Simulation summary

Formula, Space group, experiment, Functional, Remark, Enthalpy of formation [eV atom⁻¹]
Rb2KPdCl4F2, No. 12, -, DFT (LDA), doubtful: it includes the strain energy of another functional's geometry, -1.81
Ca3WO6, No. 12, "Ca3WO6 (P21/c): formation enthalpy = -3.04 eV/atom (298 K, thermochemical tables)", DFT (LDA), doubtful: it includes the strain energy of another functional's geometry, -3.16